Formula, Space group, System, Functional, Remark, Result, experiment
cubic FeMn3, #221, -, PBEsol, -, θD from elastic constants 651.8 K, -
cubic AgOsYLu, #216, "(110) slab, 7.2 Å film", PBEsol, -, DOS near EF (about ±0.2 eV) 0.751 states/eV per atom, -
monoclinic Mo2Nb2SeS5, #6, -, LAK, -, theoretical band gap 0.00 eV, -
monoclinic In2Ag2SeS3, #5, -, PBE, -, mean atomic volume 26.1 Å^3/atom, -
tetragonal Hg2CdMg2S5, #119, -, PBE+D3, without LO-TO splitting, highest optical phonon frequency at Γ 365 cm^-1, -
tetragonal AlGaN2, #123, "(110) slab, 6.2 Å film", SevenNet-0+D3(BJ) (machine-learned potential), -, surface energy σ 1.36 J/m², -
monoclinic HfO2, P21/c, "(010) surface, 7.8 Å film", PBE, -, valence band maximum below the vacuum level 3.68 eV, -
fcc gold, -, "substitutional Co impurity, 1 in 27", PET-OMat-S (machine-learned potential), -, substitution energy E_sub 0.77 eV, -
Ta3WN4, P-6m2, "neutral Ta-on-W antisite, 32-atom cell", r2SCAN, -, DOS near EF (about ±0.4 eV) 0.206 states/eV per atom, -
Ti2CGe MAX phase, -, "substitutional vanadium impurity at the Ti site, 1 in 16", r2SCAN, doubtful: it includes the strain energy of another functional's geometry, substitution energy E_sub 0.77 eV, -
rhombohedral Ge5SSe2Te2, #160, "(11-20) slab, 8.0 Å film", WC, -, E_vac − E_CBM 4.24 eV, -
orthorhombic chromium tetraboride (CrB4), #71, -, SevenNet-0 (machine-learned potential), -, mean atomic volume 7.4 Å^3/atom, "volume 7.48 Å³/atom (293 K, diffraction)"
ZrTiNiSi3, Amm2, "(010) surface, 3.7 Å film", PBEsol, -, mean nearest-neighbour (NN) spacing 2.399 angstrom; z_max − z_min of the slab's atomic positions 2.992 angstrom; min. internuclear distance 2.235 angstrom, -
monoclinic SnGe2O6, #15, "(001) slab, 7.9 Å film", LAK, -, theoretical minimum direct band gap 1.802 eV, -
tetragonal beryllium oxide (BeO), #136, "neutral missing Be atom, 32-atom cell", LDA, -, total spin magnetic moment of the cell 2 μ_B; largest on-site spin moment 0.256 μ_B, -
Sn2MgGe3O6, -, isolated sheet, HSE06, -, theoretical band gap 3.56 eV, -